formula  space group  system  functional  volume [Å3/atom]  observed
tetragonal SrPt2B2C  I4/mmm  -  r2SCAN  13.4  -
monoclinic Pt2Cu3  C2/m  -  MACE-MPA-0 (machine-learned potential)  13.6  -
KLuIn2Br6  R3  -  HISS+SOC  38.2  -
rhombohedral CdGaAsS  R3m  -  PET-OMAD-S+D3(BJ) (machine-learned potential)  22.9  -
β-Sn  I41/amd  +2% biaxial strain in the (110) plane  HSE06  28.1  unstrained Sn (I41/amd): volume = 27.05 Å³/atom (diffraction)
orthorhombic Ta5Pt  Cmmm  -  r2SCAN  17.4  -
tetragonal Hf4CN3  P4/mmm  -  LAK  12.0  -
Pb2CdI6  P-31m  -0.75% biaxial strain in the (0001) plane  rVV10  40.7  -
tetragonal Y2NiAuC  P4/mmm  -  MACE-MPA-0 (machine-learned potential)  18.5  -
tetragonal Ga3PAs2  I-4m2  under biaxial strain of +1.2% in the (001) plane  GFN1-xTB (tight binding)  23.7  -
LaAgSi  I41md  -  r2SCAN+SOC  23.8  -
Y2RhSi2  P4/mbm  -  HSE06  19.0  -
monoclinic SrAgO2  C2/m  -  LDA  14.6  -
monoclinic CoCu3  C2/m  -  EAM (force field)  11.7  -
AgAuSn8  C222  +1% biaxial strain in the (100) plane  PBEsol  25.2  -
monoclinic CsLiSnS2  C2/m  -  r2SCAN  29.0  -
orthorhombic ZrTiGe2O8  C222  -  PET-MAD-S 1.6 (machine-learned potential)  11.7  -
monoclinic Ba2Ca2SiGeTe8  Pm  -  HSE06  35.6  -
monoclinic MgAgSe2O6  C2/m  -  PBEsol  14.6  -
rhombohedral Ba3MgO4  R-3c  -  r2SCAN+D4  18.7  -
Zn4S3Te  R3m  -3% uniaxial strain along [0001]  LDA  20.3  -
rhombohedral V2IrC  R3m  -  PBEsol  11.2  -
rhombohedral NiCoGe2Si2  R3m  -  PBEsol  13.7  -
Cs3Rb2AuSb2  R-3m  -  PBEsol  41.5  -
CdI2-type ZrTe2  -  -  HSE06+D3(BJ)  27.7  -
Mg3N2  P63/mmc  -1.5% biaxial strain in the (0001) plane  LDA  11.9  -
rhombohedral Mg4S2SeTe  R3m  -  HSE06  26.1  -
tetragonal BaPt2BAs  I4mm  -  optB86b-vdW  19.9  -
rhombohedral ordered Ga0.8Al0.2P  R3m  -  PET-MAD-S 1.6+D3(BJ) (machine-learned potential)  20.0  -
monoclinic Ta6C5  C2/m  under biaxial strain of -2% in the (001) plane  r2SCAN  11.7  -
rhombohedral KNaO6At2  R3  -  PBEsol  15.6  -
orthorhombic TlInS  Cmcm  -  PET-OMAD-S (machine-learned potential)  26.7  -